Simulation summary

1. RuCu<sub>2</sub>O<sub>5</sub> (space group I4mm): RPA@r²SCAN formation energy -0.59 eV/atom
2. gamma-nickel(II) orthosilicate, at 20 GPa: PBEsol hole mass (harmonic mean over directions) 1.436 m_e, largest spin moment on one atom 1.539 μB; vs experiment: Ni2SiO4 (Pnma) at ambient pressure: ordered moment = 2.03 μB (for Ni, 2 K, neutron powder diffraction)
3. TaMo8 (space group I4/mmm), at 6 GPa: r2SCAN change in volume -2.143 %
4. MnRh<sub>3</sub>Ga<sub>2</sub> (space group P-3m1), spins 90° spiral: PBEsol largest spin moment on one atom 3.575 μB